Calculations on Ca2In4O7N (P1) (middle pair) with r2SCAN meta-GGA yield a net spin moment of the cell of 2 μB and a largest spin moment on one atom of 0.519 μB.
With HSEsol, we obtain for the (001) ScZrCoSi2 surface (C2/m) (8.2 Å thick film) a density of states within about 0.2 eV of the Fermi level of 0.667 states/eV per atom.
With r2SCAN+SOC, we obtain for YSc4Pd5 (P4/mmm) a density of states within about 0.4 eV of the Fermi level of 0.613 states/eV per atom.
With HSE06+D3, we obtain for a two-dimensional crystal of MoSSe (Pmmn) (layer count 2) an ionization energy of 5.76 eV.
Calculations on v_{Pt}^× (site 1 of 4) in YZr2Pt9 (P4/mmm) (24-atom simulation cell, with respect to the elemental phases) with GGA-PBEsol yield a defect formation energy of 2.08 eV.
Calculations on the (11-20) Co2NiCu3 surface (P3m1) (4.9 Å thick film) with r2SCAN meta-GGA (remark: doubtful) yield a spin polarisation near the Fermi level of -43.28 %.
With r2SCAN+SOC, we obtain for a neutral Zr-on-Sn antisite in Zr5GaSn2 (C2/c) (32-atom cell) a density of states within about 0.4 eV of the Fermi level of 0.876 states/eV per atom.
With GGA-PBEsol, we obtain for Hf2MoFe3 (R-3m) (remark: not the ground state) a lattice constant a of 5.045 Å and a lattice constant c of 11.64 Å.
With HSE06 hybrid DFT, we obtain for the (100) surface of NaCuF3 (Pnma) (8.3 Å film) a largest spin moment on one atom of 0.836 μB.
Calculations on the (10-10) surface of Sc6IrAs2 (P-62m) (6.3 Å film) with DFT-LDA yield a density of states within about 0.2 eV of the Fermi level of 1.118 states/eV per atom.
With GGA-PBEsol, we obtain for the (010) surface plane of carborundum (SiC) (Amm2) (12.6 Å thick film) a surface energy of 2.36 J/m2. When SiC (hexagonal, P63mc) is measured, the mean surface energy is 3 J/m².
With r2SCAN+rVV10, we obtain for InAlSeS (Pnma) a theoretical band gap of 0.82 eV.
With GGA-PBEsol, we obtain for AuSnAs (P3m1) a density of states within about 0.2 eV of the Fermi level of 0.456 states/eV per atom and a mean Fermi velocity of 9.695 10⁵ m/s.
With r2SCAN meta-GGA, we obtain for As_{Zn} in ilmenite-type zinc metatitanate (R-3) (1 out of 8) (remark: doubtful: it includes the strain energy of another functional's geometry) a substitution energy of 3.74 eV.
With GGA-PBEsol, we obtain for v_{La}^× (10-fold site) in La5Pd5Zn2 (C2/m) (36 atoms per supercell) a density of states within about 0.4 eV of the Fermi level of 0.696 states/eV per atom.
Calculations on the (100) KAg2VO4 surface (I-42m) (11.6 Å thick film) with GGA-PBEsol yield an electron affinity of 4.21 eV.
With r2SCAN meta-GGA, we obtain for Sc_{Zn} (site 1 of 8) in zinc monosulfide (ZnS) (P3m1) (1 out of 24) a lattice constant a of 3.825 Å, a lattice constant c of 25.05 Å, a mean distance from the doped site to its 4 nearest neighbours of 2.483 Å and a change in volume per atom of 1.373 %.
With HSE06 hybrid DFT, we obtain for P substituting for S in Y5Se5S2 (C2/m) (1 in 6) a density of states within about 0.4 eV of the Fermi level of 0.116 states/eV per atom.
With PET-OMat-S (machine-learned potential), we obtain for Au_{i}^× in Sr3Au4Al2 (C2/m) (27-atom simulation cell, with respect to the elemental phases) a defect formation energy of 0.30 eV.
With GGA-PBEsol, we obtain for the (110) surface of Cs2CrF6 (Fm-3m) (12.6 Å film) a work function of 5.62 eV.
With GGA-PBEsol, we obtain for a neutral Na-on-Ir antisite in NaBaIrH6 (F-43m) (72-atom cell) a net spin moment of the cell of 2 μB and a largest spin moment on one atom of 0.073 μB.
Calculations on YSc2Hf3Ir6 (Immm) with r2SCAN meta-GGA yield an energy of formation of -1.00 eV/atom.
Calculations on Au3TaSe4 (P-43m) with rSCAN (remark: doubtful: it includes the strain energy of another functional's geometry) yield an energy of formation of -0.36 eV/atom.
Calculations on Mo4S3Te5 (Cm) with r2SCAN+rVV10 yield an energy of formation of -0.53 eV/atom.
With r2SCAN meta-GGA, we obtain for Si substituting for Ga (site 1 of 2) in Ga2AlN3 (P31m) (1 in 12) a substitution energy of 0.86 eV.
Calculations on Se_{As}^× (site 2 of 2) in Y4BiAs2Se (P2/m) (32-atom simulation cell, with respect to the elemental phases) with HSE06 hybrid DFT (remark: doubtful: it includes the strain energy of another functional's geometry) yield a defect formation energy of -0.24 eV.
With BEEF-vdW, we obtain for Ge_{Sn} in antiperovskite Sr3SnO (1 out of 7) (remark: doubtful: it includes the strain energy of another functional's geometry) a substitution energy of 0.53 eV.
Calculations on tetragonal CuRh2O4 with DFT-LDA yield a density of states within about 0.4 eV of the Fermi level of 0.930 states/eV per atom and a largest spin moment on one atom of 0.000 μB. Experimentally, it has an ordered moment of 0.56 μB (tetragonally distorted spinel, powder, for Cu, 4 K, neutron scattering).
With r2SCAN+SOC, we obtain for Ta4In (C2/m) a density of states within about 0.2 eV of the Fermi level of 0.880 states/eV per atom.
With GGA-PBEsol, we obtain for Ta5MoN6 (P-6) an elastic constant C33 of 663.1 GPa, an elastic constant C44 of 179.1 GPa and a Poisson's ratio (Hill average) of 0.282.
With GGA-PBEsol, we obtain for the (11-20) surface of DyCuSi (P63/mmc) (6.1 Å film) a density of states within about 0.2 eV of the Fermi level of 2.758 states/eV per atom, a spin polarisation near the Fermi level of -69.34 % and a largest spin moment on one atom of 4.751 μB.
Calculations on v_{Ga}^× in Zr10Ga3Bi3 (P-62m) (32 atoms per supercell) with HSE03 yield a density of states within about 0.4 eV of the Fermi level of 0.612 states/eV per atom.